First-principles data

| crystal | symmetry | case | theory | remark | result | experiment |
|---|---|---|---|---|---|---|
| cubic lead(II) telluride (PbTe) | Fm-3m | - | HSEsol | - | calculated band gap Eg 0.9 eV | band gap = 0.31 eV (direct) |
| alpha-quartz silicon dioxide | P3₂21 | +2% biaxial strain in the (0001) plane | PBE | - | lowest q = 0 optical phonon frequency ν_opt (minus sign if imaginary) 94.49 cm^-1; average ε∞ 2.375 | unstrained SiO2 (α-quartz, P3121): electronic permittivity = 2.4 |
| α-cesium lead triiodide | - | - | PBEsol | - | electron effective mass 0.15 m_0 | - |
| orthorhombic HfGeSi₂O₈ | Immm | - | PBEsol+U | - | electron effective mass 0.36 m_0 | - |
| MgZn5O6 | P3m1 | +2% biaxial strain in the (0001) plane, other dimensions held | PET-OMat-S (machine-learned potential) | - | energy difference ΔE with respect to the unstrained lattice 8.656 meV/atom; ⟨σ∥⟩ (tension positive) 5.435 GPa | - |
| trigonal ZrSn₃Se₈ | P-3m1 | -1.5% uniaxial strain along [1-100] | SevenNet-l3i5+D3(BJ) (machine-learned potential) | - | energy difference ΔE with respect to the unstrained lattice 1.186 meV/atom; σ_uniaxial (tensile > 0) -0.976 GPa | - |
| orthorhombic ordered InCl₀.₅I₀.₅ | Amm2 | +2.4% biaxial strain in the (001) plane | LDA (VWN) | - | calculated band gap Eg 1.2 eV | - |
| orthorhombic TiVSi₄ | Amm2 | +3% uniaxial strain along [001] | PET-OMat-S (machine-learned potential) | - | mean atomic volume 14 Å3/atom | - |
| full-Heusler MnRh₂Ti | - | - | r2SCAN+rVV10 | - | DOS near EF (about ±0.2 eV) 0.276 states/eV per atom; spin polarization near EF 19.52 %; max. atomic spin moment ms 3.971 μ_B | - |
| TiO2-II | Pbcn | -2% uniaxial strain along [010] | r2SCAN | - | hole effective mass mh* harmonically averaged over directions 2.004 m_0; energy difference ΔE with respect to the unstrained lattice 3.230 meV/atom; σ_uniaxial (tensile > 0) -4.784 GPa | unstrained TiO2 (anatase, I41/amd): hole mass = 0.8 m_e (298 K) |
| Ba2H3NO6 | P-62m | +3.6% biaxial strain in the (0001) plane | HSE06@PBE | - | calculated band gap Eg 4.8 eV | - |
| orthorhombic ordered Hf₀.₇₅Zr₀.₂₅O₂ | Pmm2 | - | PBEsol | - | mass density 9.611 g/cm3; mean nearest-neighbour distance 2.060 Å; cell length a 3.561 Å; unit cell dimension b 7.121 Å; c lattice constant 5.142 Å; mean distance between the zirconium site and the 4 closest atoms 2.072 Å | - |
| Cs2LiInCl6 | P4/mmm | +1.6% biaxial strain in the (001) plane, other dimensions held | PBEsol | - | mean nearest-neighbour distance 2.713 Å; minimum first-shell distance around In 2.397 Å; longest In–X distance (X = first-shell neighbor) 2.611 Å | - |
| monoclinic HfZr₂TiN₄ | C2/m | +1% uniaxial strain along [001] | SCAN | - | calculated band gap Eg 0.0 eV | - |
| orthorhombic SnFeGe | Ima2 | spins alternating (001) planes | LDA | - | net spin moment 0.0 μB/atom | - |
| monoclinic HfZrSn₂O₈ | P2 | - | LDA | doubtful: it includes the strain energy of another functional's geometry | formation energy per atom -2.9 eV per atom | - |
| tetragonal Sr₂HfTiO₆ | P4/mmm | -2% uniaxial strain along [100] | SevenNet-0 (machine-learned potential) | - | mean atomic volume 13 Å3/atom | - |
| cubic STO | Pm-3m | at 8 GPa | PBEsol | - | calculated minimum vertical band gap 2.238 eV | SrTiO3 (perovskite, Pm-3m) at ambient pressure: smallest direct gap = 3.75 eV (ellipsometry) |
| rhombohedral scandium aluminate (ScAlO₃) | R32 | - | LDA | - | calculated minimum vertical band gap 4.341 eV | - |
| LaLuO3 | R-3c | - | PBE | - | formation energy per atom -3.5 eV per atom | - |
| trigonal PdPtNi | P3m1 | on the lattice of CoPtNi | PBEsol | - | intraband plasma frequency ωp (E ∥ c) 6.977 eV; direction-averaged resistivity scaling figure of merit (ρ0λ) 4.447 10⁻¹⁶ Ω m²; in-plane ρλ product 4.253 10⁻¹⁶ Ω m²; out-of-plane (c-axis) ρλ product 4.891 10⁻¹⁶ Ω m² | - |
| monoclinic ZrWMo₂Se₂Te₆ | Pm | - | r2SCAN+rVV10 | - | mean atomic volume 26 Å3/atom | - |
| cinnabar mercuric telluride | P3₁21 | - | GW (G0W0@LDA) | - | calculated minimum vertical band gap 0.827 eV | HgTe (F-43m): band gap = 0 eV (a semimetal, at an unstated temperature) |
| orthorhombic lanthanum niobate (LaNbO₄) | Cmmm | - | LAK | - | calculated band gap Eg 2.5 eV | LaNbO4 (C2/c): optical gap = 4.35 eV (from a fit that allows for excitons, at an unstated temperature, by diffuse reflectance, on a powder) |
| CrCS | Pmn21 | -1% uniaxial strain along [001] | PBEsol | - | mean atomic volume 11 Å3/atom | - |
| alpha-silicon nitride | - | - | LDA | - | calculated band gap Eg 4.6 eV | optical gap = 5.6 eV (powder, diffuse reflectance edge) |
| orthorhombic ZrTaSi₂ | Cmmm | - | PBEsol | - | calculated band gap Eg 0.0 eV | - |
| InBiSb₄Se₆Te₃ | - | isolated sheet, +4.8% biaxial strain in its plane | PBE | - | hole effective mass mh* harmonically averaged over directions 0.979 m_0 | - |
| rhombohedral Zr₅CN₄ | R-3m | - | PBEsol | - | formation energy per atom -1.8 eV per atom | - |
| wurtzite tin carbide | P6₃mc | -0.75% biaxial strain in the (0001) plane | optB88-vdW | - | electron effective mass 0.07 m_0 | - |
| orthorhombic ordered WGe₀.₆Si₁.₄ | Fmm2 | +2% uniaxial strain along [100] | PBE | - | calculated band gap Eg 0.0 eV | - |
| ThGeO4 | I41/a | -1.5% biaxial strain in the (001) plane | r2SCAN | - | mean atomic volume 13 Å3/atom | unstrained ThGeO4 (I41/amd): volume = 14.24 Å³/atom (diffraction) |